PBEsol predicts that BaLaNiSbO6 (Cm) has a formation energy of -2.23 eV/atom.
LDA predicts that Fe₃Ni₈Rh (#12) has a density of states within about 0.4 eV of the Fermi level of 1.023 states/eV per atom, a spin polarisation near the Fermi level of -41.60 % and a largest spin moment on one atom of 2.762 μB.
r2SCAN gives Hg5SnSe4Te2 (Pm) (on the lattice of Pb5SnSe4Te2) a density of states within about 0.4 eV of the Fermi level of 0.422 states/eV per atom.
DD-RSH-CAM predicts that Na₂Se₄SnZn (#121) (at 1 GPa) has a theoretical band gap of 2.68 eV.
PET-OMAD-S (machine-learned potential) gives IrNb₄Ti₅ (#123) (remark: without LO-TO splitting) a highest zone-center phonon frequency of 282 cm-1.
PBEsol gives Hf2FeIr2CoGa2 (P-4m2) a net magnetic moment of 0.10 μB/atom.
r2SCAN predicts that MoNbO₈Ti₂ (#21) (-4.5% biaxial strain in the (001) plane) has a volume of 11.8 Å³/atom.
LDA gives Ga₂SrZn₂ (#129) a density of states within about 0.2 eV of the Fermi level of 0.348 states/eV per atom.
PBEsol gives CsKLiSb (#11) (on the lattice of CsRbLiSb) a shear modulus (Hill average) of 6.11 GPa, a Young's modulus (Hill average) of 15.38 GPa, a Poisson's ratio (Hill average) of 0.259, a longitudinal speed of sound in a polycrystal of 2.447 km/s and a transverse speed of sound in a polycrystal of 1.395 km/s.
MN15-L gives CsCl-type iron monoaluminide a net magnetic moment of 1.10 μB/atom.
HSE06 predicts that ZnTe (zinc telluride) (#181) has a volume of 26.1 Å³/atom. In experiments on ZnTe (F-43m), the volume is 28.22 Å³/atom (diffraction).
r2SCAN predicts that Ag₈V (#139) (spins alternating (001) planes) has a density of states within about 0.4 eV of the Fermi level of 0.468 states/eV per atom and a largest spin moment on one atom of 2.709 μB.
r2SCAN predicts that Ca₂SnO₄ (calcium orthostannate) (#62) has a theoretical smallest direct gap of 3.014 eV. As measured, Ca2SnO4 (Pbam) has a band gap of 5.05 eV.
r²SCAN+D3(BJ) gives wurtzite indium phosphide (+1.5% shear strain between [0001] and [1-100]) a theoretical smallest direct gap of 1.092 eV. In the lab, InP (P63mc) shows a band gap of 1.42 eV (nanostructure, 300 K, photoluminescence).
PBEsol predicts that AsGeTa (#129) has a density of states within about 0.2 eV of the Fermi level of 0.268 states/eV per atom.
PBEsol predicts that Li₃PO₄ (lithium phosphate) (#121) has a theoretical smallest direct gap of 6.508 eV. In the lab, Li3PO4 (Pnma) shows an optical gap of 8.37 eV (single crystal, 78 K, optical absorption edge at K = 100 cm-1).